1. Co5Pt (Cmmm): r²SCAN, harmonic min. optical phonon freq. at Γ (DFT-r2SCAN, neg. if imag.) 132 1/cm, r2SCAN maximum zone-center phonon frequency without the nonanalytic correction 259 1/cm, lowest wavenumber of the cell-doubling phonons calculated with r2SCAN (negative if imaginary) 85 1/cm, largest-magnitude imaginary frequency in the r2SCAN phonon spectrum (shown as negative, 0 if none) 0 1/cm, phonon cutoff frequency from r2SCAN 268 1/cm, average phonon frequency (r2SCAN) 185 1/cm
2. monoclinic Pr2ZnNiO6 (P21/c, #14), element: Ni: r²SCAN, harmonic min. optical phonon freq. at Γ (DFT-r2SCAN, neg. if imag.) 69 1/cm, r2SCAN maximum zone-center phonon frequency without the nonanalytic correction 652 1/cm, lowest wavenumber of the cell-doubling phonons calculated with r2SCAN (negative if imaginary) 53 1/cm, largest-magnitude imaginary frequency in the r2SCAN phonon spectrum (shown as negative, 0 if none) 0 1/cm, phonon cutoff frequency from r2SCAN 673 1/cm, average phonon frequency (r2SCAN) 329 1/cm
3. orthorhombic RbSbTeO6 (Imma, #74), element: Rb: r²SCAN, harmonic min. optical phonon freq. at Γ (DFT-r2SCAN, neg. if imag.) 53 1/cm, r2SCAN maximum zone-center phonon frequency without the nonanalytic correction 855 1/cm, lowest wavenumber of the cell-doubling phonons calculated with r2SCAN (negative if imaginary) 15 1/cm, largest-magnitude imaginary frequency in the r2SCAN phonon spectrum (shown as negative, 0 if none) 0 1/cm, phonon cutoff frequency from r2SCAN 877 1/cm, average phonon frequency (r2SCAN) 368 1/cm
4. monoclinic CsKHgGeTe4 (C2/c, #15): r²SCAN+rVV10, harmonic min. optical phonon freq. at Γ (DFT-r2SCAN, neg. if imag.) 17 1/cm, r2SCAN maximum zone-center phonon frequency without the nonanalytic correction 245 1/cm, lowest wavenumber of the cell-doubling phonons calculated with r2SCAN (negative if imaginary) -7 1/cm, phonon cutoff frequency from r2SCAN 247 1/cm
5. Na2CuVO4 (Pmn21): r²SCAN, harmonic min. optical phonon freq. at Γ (DFT-r2SCAN, neg. if imag.) 62 1/cm, r2SCAN maximum zone-center phonon frequency without the nonanalytic correction 823 1/cm, lowest wavenumber of the cell-doubling phonons calculated with r2SCAN (negative if imaginary) 21 1/cm, largest-magnitude imaginary frequency in the r2SCAN phonon spectrum (shown as negative, 0 if none) 0 1/cm, phonon cutoff frequency from r2SCAN 869 1/cm, average phonon frequency (r2SCAN) 326 1/cm
6. tetragonal LaCuSi3 (I4mm, #107): r²SCAN, harmonic min. optical phonon freq. at Γ (DFT-r2SCAN, neg. if imag.) 113 1/cm, r2SCAN maximum zone-center phonon frequency without the nonanalytic correction 351 1/cm, lowest wavenumber of the cell-doubling phonons calculated with r2SCAN (negative if imaginary) 57 1/cm, largest-magnitude imaginary frequency in the r2SCAN phonon spectrum (shown as negative, 0 if none) 0 1/cm, phonon cutoff frequency from r2SCAN 351 1/cm, average phonon frequency (r2SCAN) 196 1/cm
7. Ni4BeSi (P4/mmm): r²SCAN, harmonic min. optical phonon freq. at Γ (DFT-r2SCAN, neg. if imag.) 128 1/cm, r2SCAN maximum zone-center phonon frequency without the nonanalytic correction 536 1/cm, lowest wavenumber of the cell-doubling phonons calculated with r2SCAN (negative if imaginary) 55 1/cm, largest-magnitude imaginary frequency in the r2SCAN phonon spectrum (shown as negative, 0 if none) 0 1/cm, phonon cutoff frequency from r2SCAN 547 1/cm, average phonon frequency (r2SCAN) 271 1/cm
8. tetragonal MoTc4Si3 (I4/mcm, #140): r²SCAN, harmonic min. optical phonon freq. at Γ (DFT-r2SCAN, neg. if imag.) 70 1/cm, r2SCAN maximum zone-center phonon frequency without the nonanalytic correction 524 1/cm, lowest wavenumber of the cell-doubling phonons calculated with r2SCAN (negative if imaginary) 33 1/cm, largest-magnitude imaginary frequency in the r2SCAN phonon spectrum (shown as negative, 0 if none) 0 1/cm, phonon cutoff frequency from r2SCAN 525 1/cm, average phonon frequency (r2SCAN) 230 1/cm
9. tetragonal ZnCoSe2 (P-4m2, #115): harmonic phonons (r²SCAN, with PBEsol+U's Born charges) min. optical phonon freq. at Γ (DFT-r2SCAN, neg. if imag.) 79 1/cm, r2SCAN maximum zone-center phonon frequency without the nonanalytic correction 251 1/cm, lowest wavenumber of the cell-doubling phonons calculated with r2SCAN (negative if imaginary) 55 1/cm, largest-magnitude imaginary frequency in the r2SCAN phonon spectrum (shown as negative, 0 if none) 0 1/cm, phonon cutoff frequency from r2SCAN 263 1/cm, average phonon frequency (r2SCAN) 163 1/cm
10. triclinic Li3CaSbO5 (P-1, #2): r²SCAN, harmonic min. optical phonon freq. at Γ (DFT-r2SCAN, neg. if imag.) 47 1/cm, r2SCAN maximum zone-center phonon frequency without the nonanalytic correction 655 1/cm, lowest wavenumber of the cell-doubling phonons calculated with r2SCAN (negative if imaginary) -49 1/cm, largest-magnitude imaginary frequency in the r2SCAN phonon spectrum (shown as negative, 0 if none) -49 1/cm, phonon cutoff frequency from r2SCAN 713 1/cm
11. orthorhombic InSbS (Pnma, #62): r²SCAN+rVV10, harmonic min. optical phonon freq. at Γ (DFT-r2SCAN, neg. if imag.) 7 1/cm, r2SCAN maximum zone-center phonon frequency without the nonanalytic correction 276 1/cm, lowest wavenumber of the cell-doubling phonons calculated with r2SCAN (negative if imaginary) 8 1/cm, largest-magnitude imaginary frequency in the r2SCAN phonon spectrum (shown as negative, 0 if none) 0 1/cm, phonon cutoff frequency from r2SCAN 300 1/cm, average phonon frequency (r2SCAN) 151 1/cm
12. CaIrO3-type NaNiF3: harmonic phonons (r²SCAN, with PBEsol+U's Born charges) min. optical phonon freq. at Γ (DFT-r2SCAN, neg. if imag.) 95 1/cm, r2SCAN maximum zone-center phonon frequency without the nonanalytic correction 488 1/cm, lowest wavenumber of the cell-doubling phonons calculated with r2SCAN (negative if imaginary) 56 1/cm, largest-magnitude imaginary frequency in the r2SCAN phonon spectrum (shown as negative, 0 if none) 0 1/cm, phonon cutoff frequency from r2SCAN 543 1/cm, average phonon frequency (r2SCAN) 263 1/cm
13. cubic LiMgCuGa (F-43m, #216): r²SCAN, harmonic min. optical phonon freq. at Γ (DFT-r2SCAN, neg. if imag.) 142 1/cm, r2SCAN maximum zone-center phonon frequency without the nonanalytic correction 400 1/cm, lowest wavenumber of the cell-doubling phonons calculated with r2SCAN (negative if imaginary) 87 1/cm, largest-magnitude imaginary frequency in the r2SCAN phonon spectrum (shown as negative, 0 if none) 0 1/cm, phonon cutoff frequency from r2SCAN 419 1/cm, average phonon frequency (r2SCAN) 216 1/cm
14. BaSnIr2O6 (C2/m): r²SCAN, harmonic min. optical phonon freq. at Γ (DFT-r2SCAN, neg. if imag.) 49 1/cm, r2SCAN maximum zone-center phonon frequency without the nonanalytic correction 561 1/cm, lowest wavenumber of the cell-doubling phonons calculated with r2SCAN (negative if imaginary) 26 1/cm, largest-magnitude imaginary frequency in the r2SCAN phonon spectrum (shown as negative, 0 if none) 0 1/cm, phonon cutoff frequency from r2SCAN 601 1/cm, average phonon frequency (r2SCAN) 351 1/cm
15. monoclinic Co5CdIn10 (P2/m, #10): r²SCAN, harmonic min. optical phonon freq. at Γ (DFT-r2SCAN, neg. if imag.) 27 1/cm, r2SCAN maximum zone-center phonon frequency without the nonanalytic correction 257 1/cm, lowest wavenumber of the cell-doubling phonons calculated with r2SCAN (negative if imaginary) -106 1/cm, largest-magnitude imaginary frequency in the r2SCAN phonon spectrum (shown as negative, 0 if none) -106 1/cm, phonon cutoff frequency from r2SCAN 264 1/cm
16. trigonal Sc2Ti5Ge2N10 (P-3m1, #164): r²SCAN+rVV10, harmonic min. optical phonon freq. at Γ (DFT-r2SCAN, neg. if imag.) 53 1/cm, r2SCAN maximum zone-center phonon frequency without the nonanalytic correction 851 1/cm, lowest wavenumber of the cell-doubling phonons calculated with r2SCAN (negative if imaginary) 22 1/cm, largest-magnitude imaginary frequency in the r2SCAN phonon spectrum (shown as negative, 0 if none) 0 1/cm, phonon cutoff frequency from r2SCAN 851 1/cm, average phonon frequency (r2SCAN) 417 1/cm
17. orthorhombic BaCdSiS4 (Ama2, #40): r²SCAN+rVV10, harmonic min. optical phonon freq. at Γ (DFT-r2SCAN, neg. if imag.) 20 1/cm, r2SCAN maximum zone-center phonon frequency without the nonanalytic correction 540 1/cm, lowest wavenumber of the cell-doubling phonons calculated with r2SCAN (negative if imaginary) 10 1/cm, largest-magnitude imaginary frequency in the r2SCAN phonon spectrum (shown as negative, 0 if none) 0 1/cm, phonon cutoff frequency from r2SCAN 566 1/cm, average phonon frequency (r2SCAN) 220 1/cm
18. Na5Ca2SF2 (P-3m1): r²SCAN, harmonic min. optical phonon freq. at Γ (DFT-r2SCAN, neg. if imag.) 26 1/cm, r2SCAN maximum zone-center phonon frequency without the nonanalytic correction 338 1/cm, lowest wavenumber of the cell-doubling phonons calculated with r2SCAN (negative if imaginary) 10 1/cm, largest-magnitude imaginary frequency in the r2SCAN phonon spectrum (shown as negative, 0 if none) 0 1/cm, phonon cutoff frequency from r2SCAN 338 1/cm, average phonon frequency (r2SCAN) 152 1/cm
19. cubic ZrV2O7 (Pa-3, #205): r²SCAN, harmonic min. optical phonon freq. at Γ (DFT-r2SCAN, neg. if imag.) 50 1/cm, r2SCAN maximum zone-center phonon frequency without the nonanalytic correction 1046 1/cm, lowest wavenumber of the cell-doubling phonons calculated with r2SCAN (negative if imaginary) 9 1/cm, largest-magnitude imaginary frequency in the r2SCAN phonon spectrum (shown as negative, 0 if none) 0 1/cm, phonon cutoff frequency from r2SCAN 1047 1/cm, average phonon frequency (r2SCAN) 388 1/cm [experiment: highest zone-centre phonon 1023 cm⁻¹ (powder, 295 K, Raman)]
20. delafossite CuAlO2 (R-3m, #166), element: Cu: r²SCAN, harmonic min. optical phonon freq. at Γ (DFT-r2SCAN, neg. if imag.) 158 1/cm, r2SCAN maximum zone-center phonon frequency without the nonanalytic correction 773 1/cm, lowest wavenumber of the cell-doubling phonons calculated with r2SCAN (negative if imaginary) 77 1/cm, largest-magnitude imaginary frequency in the r2SCAN phonon spectrum (shown as negative, 0 if none) 0 1/cm, phonon cutoff frequency from r2SCAN 881 1/cm, average phonon frequency (r2SCAN) 420 1/cm [experiment: highest zone-centre phonon 767.2 cm⁻¹ (rhombohedral delafossite, Raman spectroscopy)]
21. rhombohedral La2ScAlO6 (R-3, #148): r²SCAN, harmonic min. optical phonon freq. at Γ (DFT-r2SCAN, neg. if imag.) 34 1/cm, r2SCAN maximum zone-center phonon frequency without the nonanalytic correction 731 1/cm, lowest wavenumber of the cell-doubling phonons calculated with r2SCAN (negative if imaginary) 63 1/cm, largest-magnitude imaginary frequency in the r2SCAN phonon spectrum (shown as negative, 0 if none) 0 1/cm, phonon cutoff frequency from r2SCAN 731 1/cm, average phonon frequency (r2SCAN) 342 1/cm
22. hexagonal SrWSiN4 (P63, #173): r²SCAN, harmonic min. optical phonon freq. at Γ (DFT-r2SCAN, neg. if imag.) 56 1/cm, r2SCAN maximum zone-center phonon frequency without the nonanalytic correction 1105 1/cm, lowest wavenumber of the cell-doubling phonons calculated with r2SCAN (negative if imaginary) 40 1/cm, largest-magnitude imaginary frequency in the r2SCAN phonon spectrum (shown as negative, 0 if none) 0 1/cm, phonon cutoff frequency from r2SCAN 1108 1/cm, average phonon frequency (r2SCAN) 441 1/cm
23. half-Heusler TiPtGe (F-43m): r²SCAN, harmonic min. optical phonon freq. at Γ (DFT-r2SCAN, neg. if imag.) 197 1/cm, r2SCAN maximum zone-center phonon frequency without the nonanalytic correction 248 1/cm, lowest wavenumber of the cell-doubling phonons calculated with r2SCAN (negative if imaginary) 87 1/cm, largest-magnitude imaginary frequency in the r2SCAN phonon spectrum (shown as negative, 0 if none) 0 1/cm, phonon cutoff frequency from r2SCAN 303 1/cm, average phonon frequency (r2SCAN) 190 1/cm
24. tetragonal NaCuAl2Te4 (I-42m, #121), element: Cu: r²SCAN+rVV10, harmonic min. optical phonon freq. at Γ (DFT-r2SCAN, neg. if imag.) 46 1/cm, r2SCAN maximum zone-center phonon frequency without the nonanalytic correction 343 1/cm, lowest wavenumber of the cell-doubling phonons calculated with r2SCAN (negative if imaginary) 29 1/cm, largest-magnitude imaginary frequency in the r2SCAN phonon spectrum (shown as negative, 0 if none) 0 1/cm, phonon cutoff frequency from r2SCAN 354 1/cm, average phonon frequency (r2SCAN) 156 1/cm
25. hexagonal MoTcSi (P-62m, #189): r²SCAN, harmonic min. optical phonon freq. at Γ (DFT-r2SCAN, neg. if imag.) 35 1/cm, r2SCAN maximum zone-center phonon frequency without the nonanalytic correction 422 1/cm, lowest wavenumber of the cell-doubling phonons calculated with r2SCAN (negative if imaginary) -111 1/cm, largest-magnitude imaginary frequency in the r2SCAN phonon spectrum (shown as negative, 0 if none) -111 1/cm, phonon cutoff frequency from r2SCAN 463 1/cm
26. rhombohedral Ba3Sr3Au4Al4O10 (R3, #146), element: Au: r²SCAN, harmonic min. optical phonon freq. at Γ (DFT-r2SCAN, neg. if imag.) 39 1/cm, r2SCAN maximum zone-center phonon frequency without the nonanalytic correction 820 1/cm, lowest wavenumber of the cell-doubling phonons calculated with r2SCAN (negative if imaginary) 19 1/cm, largest-magnitude imaginary frequency in the r2SCAN phonon spectrum (shown as negative, 0 if none) 0 1/cm, phonon cutoff frequency from r2SCAN 822 1/cm, average phonon frequency (r2SCAN) 289 1/cm
27. orthorhombic TiNi8Ga3 (Immm, #71): r²SCAN, harmonic min. optical phonon freq. at Γ (DFT-r2SCAN, neg. if imag.) 116 1/cm, r2SCAN maximum zone-center phonon frequency without the nonanalytic correction 279 1/cm, lowest wavenumber of the cell-doubling phonons calculated with r2SCAN (negative if imaginary) 66 1/cm, largest-magnitude imaginary frequency in the r2SCAN phonon spectrum (shown as negative, 0 if none) 0 1/cm, phonon cutoff frequency from r2SCAN 288 1/cm, average phonon frequency (r2SCAN) 193 1/cm
28. CuZnS2 (R3m): r²SCAN, harmonic min. optical phonon freq. at Γ (DFT-r2SCAN, neg. if imag.) 73 1/cm, r2SCAN maximum zone-center phonon frequency without the nonanalytic correction 324 1/cm, lowest wavenumber of the cell-doubling phonons calculated with r2SCAN (negative if imaginary) 52 1/cm, largest-magnitude imaginary frequency in the r2SCAN phonon spectrum (shown as negative, 0 if none) 0 1/cm, phonon cutoff frequency from r2SCAN 346 1/cm, average phonon frequency (r2SCAN) 209 1/cm
29. orthorhombic Ni2Be (Pnma, #62): r²SCAN, harmonic min. optical phonon freq. at Γ (DFT-r2SCAN, neg. if imag.) 120 1/cm, r2SCAN maximum zone-center phonon frequency without the nonanalytic correction 515 1/cm, lowest wavenumber of the cell-doubling phonons calculated with r2SCAN (negative if imaginary) 64 1/cm, largest-magnitude imaginary frequency in the r2SCAN phonon spectrum (shown as negative, 0 if none) 0 1/cm, phonon cutoff frequency from r2SCAN 515 1/cm, average phonon frequency (r2SCAN) 291 1/cm
30. Cd2TeSe (I-42d), element: Te: r²SCAN+rVV10, harmonic min. optical phonon freq. at Γ (DFT-r2SCAN, neg. if imag.) 36 1/cm, r2SCAN maximum zone-center phonon frequency without the nonanalytic correction 184 1/cm, lowest wavenumber of the cell-doubling phonons calculated with r2SCAN (negative if imaginary) 29 1/cm, largest-magnitude imaginary frequency in the r2SCAN phonon spectrum (shown as negative, 0 if none) 0 1/cm, phonon cutoff frequency from r2SCAN 197 1/cm, average phonon frequency (r2SCAN) 112 1/cm
31. tetragonal La3BiThO4Te (P4mm, #99): r²SCAN, harmonic min. optical phonon freq. at Γ (DFT-r2SCAN, neg. if imag.) 33 1/cm, r2SCAN maximum zone-center phonon frequency without the nonanalytic correction 522 1/cm, lowest wavenumber of the cell-doubling phonons calculated with r2SCAN (negative if imaginary) 18 1/cm, largest-magnitude imaginary frequency in the r2SCAN phonon spectrum (shown as negative, 0 if none) 0 1/cm, phonon cutoff frequency from r2SCAN 541 1/cm, average phonon frequency (r2SCAN) 209 1/cm
32. MgAl2SiN4 (Pmn21): r²SCAN, harmonic min. optical phonon freq. at Γ (DFT-r2SCAN, neg. if imag.) 230 1/cm, r2SCAN maximum zone-center phonon frequency without the nonanalytic correction 889 1/cm, wavenumber of the lowest-lying phonon that doubles the primitive unit cell at the r2SCAN level (negative for an unstable mode) 161 1/cm, largest-magnitude imaginary frequency in the r2SCAN phonon spectrum (shown as negative, 0 if none) 0 1/cm, phonon cutoff frequency from r2SCAN 983 1/cm, average phonon frequency (r2SCAN) 532 1/cm